Simulation summary

crystal & symmetry & system & method & remark & result & measured \\
\hline
AuCuIn2Pd6 & C2 & 1/1 superlattice & DFT-LDA & doubtful: it includes the strain energy of another functional's geometry & formation energy -0.32 eV per atom & - \\
CoIr4NiSi4 & P-3m1 & 1/1 superlattice & HSE06 hybrid DFT & - & theoretical band gap 0.00 eV & - \\
Co4Ag2AlSn & P4/mmm & 2 + 2 superlattice & DFT-LDA & - & formation energy 0.11 eV per atom & - \\
ordered Zr0.5Ti0.5Se2 & P2/m & - & TM & doubtful: it includes the strain energy of another functional's geometry & formation energy -1.27 eV per atom & - \\
ordered Ga2Se2Te0.5S0.5 & Imm2 & 1/1 superlattice & GGA-PBEsol & - & longitudinal speed of sound in a polycrystal 3.173 km/s; transverse speed of sound in a polycrystal 1.839 km/s; elastic Debye temperature 200.4 K & - \\
B2 ruthenium aluminide & Pm-3m & - & r2SCAN meta-GGA & - & density of states within about 0.4 eV of the Fermi level 0.737 states/eV per atom & - \\
Mg4Ru2CuAg & P4/mmm & 2 + 2 superlattice & rev-vdW-DF2 & - & density of states within about 0.4 eV of the Fermi level 0.508 states/eV per atom & - \\
monoclinic wolframite scandium niobate & - & - & HSE06 hybrid DFT & - & mean distance from Sc to its 6 nearest neighbours 2.123 Å & - \\
GePbPt4Y2 & P-6m2 & 2/2 superlattice & GGA-PBEsol & - & volume 19.4 Å³ per atom & - \\
RbBaP & F-43m & - & GGA-PBEsol & - & Poisson's ratio (Hill average) 0.320; longitudinal speed of sound in a polycrystal 3.197 km/s; transverse speed of sound in a polycrystal 1.644 km/s; elastic Debye temperature 163.2 K & - \\
ordered MgZr0.5Ti0.5O3 & R3 & 1/1 superlattice & SevenNet-l3i5 (machine-learned potential) & - & elastic Debye temperature 614.0 K & - \\
indium(I) bromide & Fm-3m & - & HISS & - & electron effective mass 0.28 electron masses & - \\
Bi2Po2S & - & two-dimensional crystal, parallel-stacked bilayer, Po on top of S & HSE12 & - & theoretical smallest direct gap 0.992 eV & - \\
Ag2P2Sn & P-3m1 & - & HSE06 hybrid DFT & - & density of states within about 0.4 eV of the Fermi level 0.287 states/eV per atom & - \\
Rb2AgAuC4 & P-4m2 & 2 + 2 superlattice & HSE06 hybrid DFT & - & electron effective mass 0.41 electron masses & - \\
Zr2CuRh & Cmmm & 1 + 1 superlattice & MACE-MPA-0 (machine-learned potential) & - & shear modulus (Hill average) 30.97 GPa; Young's modulus (Hill average) 85.81 GPa; Poisson's ratio (Hill average) 0.386; longitudinal speed of sound in a polycrystal 4.507 km/s; transverse speed of sound in a polycrystal 1.945 km/s; elastic Debye temperature 251.1 K & - \\
AgBaPdSb2 & P4/nmm & - & PET-MAD-S 1.6 (machine-learned potential) & - & volume 25.7 Å³ per atom & - \\
Ba2Ga6SiGe & Amm2 & 1 + 1 superlattice & r2SCAN meta-GGA & - & volume 22.3 Å³ per atom & - \\
AlAuZn & P4/nmm & 1/1 superlattice & SevenNet-0 (machine-learned potential) & - & formation energy -0.31 eV per atom & - \\
ordered ZnIn0.5Ga0.5PO & Pm & 1/1 superlattice & MACE-MPA-0 (machine-learned potential) & - & volume 17.2 Å³ per atom & - \\
Rb2Al2AsP & P2/c & 2 + 2 superlattice & GGA-PBEsol & - & electron effective mass 0.39 electron masses & - \\
HfPdSi & Pnma & - & r2SCAN meta-GGA & - & lattice constant a 6.572 Å; lattice constant b 3.869 Å; lattice constant c 7.563 Å; density 10.81 g/cm³; mean distance to the nearest neighbour 2.562 Å; mean distance from Pd to its 12 nearest neighbours 2.820 Å & a = 6.57, b = 3.874, c = 7.565 Å (diffraction, on the paper's own axes) \\
Mg2P2Sr & I4/mmm & - & PET-MAD-S 1.6 (machine-learned potential) & - & volume 22.6 Å³ per atom & - \\
InPt5 & Cmmm & - & r2SCAN meta-GGA & - & formation energy -0.28 eV per atom & - \\
Ni6MnBi & R-3m & 2 + 2 superlattice & PET-OMat-S (machine-learned potential) & - & bulk modulus 154 GPa & - \\
CoFe2Ni4Pd & P4/mmm & 1/1 superlattice & MS1 & - & formation energy -0.12 eV per atom & - \\
PtRhV10 & Pmma & 2/2 superlattice & r2SCAN meta-GGA & - & density of states within about 0.4 eV of the Fermi level 0.809 states/eV per atom & - \\
ordered Mo0.5W0.5FePt2 & P4/mmm & 1/1 superlattice & PET-OMat-S (machine-learned potential) & - & formation energy -0.24 eV per atom & - \\
ordered CuSi0.5Ge0.5AsS & R3m & 1/1 superlattice & SCAN+rVV10 & - & density of states within about 0.4 eV of the Fermi level 0.073 states/eV per atom & - \\
GeO4Ti & P2_1 & 4/4 superlattice & r2SCAN meta-GGA & - & volume 16.9 Å³ per atom & - \\
CaO3SrV & P2/c & 2/2 superlattice & r2SCAN meta-GGA & not the ground state; doubtful & electron effective mass 0.58 electron masses & - \\
GaRhV6 & Pm-3 & - & AM05 & - & theoretical band gap 0.00 eV & - \\